r2SCANh gives perovskite LaO3Y a calculated minimum direct energy gap of 6.05 eV, a calculated SOC-corrected band gap of 6.03 eV, a calculated density of 6.02 g/cm^3 and an energy relative to competing phases of 15 meV/atom.
DFT-HSE06 predicts that stibioclaudetite (SbAsO3) [P21/c] has a calculated minimum direct energy gap of 4.59 eV.
DFT-HSE06 gives Li2MgO4Ti [C2] a calculated minimum direct energy gap of 3.91 eV, a calculated density of 3.50 g/cm^3 and an energy relative to competing phases of 30 meV/atom.
DFT-HSE06 predicts that CsK(BH4)2 [R-3m] has a calculated minimum direct energy gap of 7.20 eV.
r2SCANh gives Be2Sn2SbP3 [C2] a calculated minimum direct energy gap of 1.25 eV, a calculated density of 4.52 g/cm^3 and an energy relative to competing phases of 51 meV/atom.
DFT-HSE06 predicts that Ag2GeHgSe2Te2 [C2] has a calculated minimum direct energy gap of 0.58 eV.
DFT-HSE06 gives wurtzite MgSe [P63mc] a calculated minimum direct energy gap of 3.69 eV. Measurements on MgSe (zinc blende, F-43m) find a band gap of 4.05 eV (300 K).
DFT-HSE06 gives Cu2Se3Ti [C2/m] a calculated minimum direct energy gap of 1.19 eV, a calculated density of 5.79 g/cm^3 and an energy relative to competing phases of 22 meV/atom.
DFT-HSE06 gives MgO3Zr [R3c] a calculated minimum direct energy gap of 6.45 eV.
DFT-r2SCAN gives AgCa2O6Ta [P21/m] a calculated minimum direct energy gap of 1.03 eV.
r2SCANh gives LiBeAs [F-43m] a calculated minimum direct energy gap of 3.60 eV, a calculated SOC-corrected band gap of 1.65 eV, a calculated density of 3.53 g/cm^3 and an energy relative to competing phases of 68 meV/atom. When LiBeAs (ZrSiS type, P4/nmm) is measured, the density is 3.41 g/cm³ (single crystal).
DFT-HSE06 predicts that B3Ca4O10Sm [Cm] (remark: 4f levels left out) has a calculated minimum direct energy gap of 6.16 eV.
DFT-HSE06 gives K2O6S2 [P321] a calculated minimum direct energy gap of 7.09 eV.
DFT-HSE06 gives As3Ga5GeTe [P1] a calculated minimum direct energy gap of 1.26 eV.
DFT-r2SCAN gives gamma-TeO2 [P212121] a calculated minimum direct energy gap of 3.67 eV. Experiment gives TeO2 (alpha-TeO2 (paratellurite), P41212) a smallest direct gap of 3.79 eV (powder, diffuse reflectance spectroscopy).
DFT-HSE06 predicts that GeN3P [Cc] has a calculated minimum direct energy gap of 5.30 eV, a calculated SOC-corrected band gap of 5.30 eV, a calculated density of 4.03 g/cm^3 and an energy relative to competing phases of 34 meV/atom.
DFT-HSE06 gives ordered Sr0.5Ca0.5O [P4/mmm] a calculated minimum direct energy gap of 4.94 eV.
HSE06+D3 gives ordered CdTe0.5Se0.5 [R3m] a calculated minimum direct energy gap of 1.11 eV, a calculated density of 5.87 g/cm^3 and an energy relative to competing phases of 20 meV/atom.
r2SCAN+rVV10 gives AsO2Tl [Cc] a calculated minimum direct energy gap of 2.93 eV.
DFT-r2SCAN predicts that Cs2VCl6 [Fm-3m] has a calculated minimum direct energy gap of 0.69 eV.
DFT-HSE06 predicts that orthorhombic N2SnZn [Pna21] has a calculated minimum direct energy gap of 1.33 eV.
HSEsol gives O6V2Zr [Cm] a calculated minimum direct energy gap of 2.29 eV, a calculated SOC-corrected band gap of 2.21 eV, a calculated density of 4.86 g/cm^3 and an energy relative to competing phases of 61 meV/atom.
DFT-HSE06 predicts that BaHfO6SnSr [F-43m] has a calculated minimum direct energy gap of 5.92 eV and a calculated SOC-corrected band gap of 5.92 eV.
DFT-HSE06 gives GaO3Si [C2/c] a calculated minimum direct energy gap of 4.29 eV.
DFT-HSE06 predicts that In2GeS [I-42d] has a calculated minimum direct energy gap of 0.59 eV, a calculated SOC-corrected band gap of 0.57 eV, a calculated density of 4.98 g/cm^3 and an energy relative to competing phases of 37 meV/atom.
DFT-HSE06 predicts that stannite-type Ag2GeS4Zn has a calculated minimum direct energy gap of 1.75 eV. In experiments on it, the band gap is 2.5 eV (tetragonal).
DFT-HSE06 gives rhombohedral GaLaO3 [R-3c] a calculated minimum direct energy gap of 5.56 eV and a calculated SOC-corrected band gap of 5.42 eV. In the lab, GaLaO3 (Pnma) shows a band gap of 4.4 eV. In the lab, GaLaO3 (orthorhombic perovskite, Pnma) shows a band gap of 4.4 eV.
DFT-HSE06 predicts that NdS2 [P21/c] (remark: 4f levels left out) has a calculated minimum direct energy gap of 1.69 eV.
DFT-HSE06 gives CaGd2Te4 [C2/m] a calculated minimum direct energy gap of 1.85 eV and a calculated SOC-corrected band gap of 1.27 eV.
DFT-HSE06 gives Ag2BeSnTe4 [I-42m] a calculated minimum direct energy gap of 0.31 eV.
r2SCANh gives Sr5Ta4O15 [P-3m1] a calculated minimum direct energy gap of 4.43 eV, a calculated SOC-corrected band gap of 4.28 eV, a calculated density of 7.31 g/cm^3 and an energy relative to competing phases of 14 meV/atom. Experiment gives Sr5Ta4O15 (P-3m1) a band gap of 4.51 eV (powder, optical absorption) and a band gap of 4.75 eV (hexagonal, powder).
DFT-HSE06 predicts that Sr2TeBr2 [P-3m1] has a calculated minimum direct energy gap of 4.09 eV.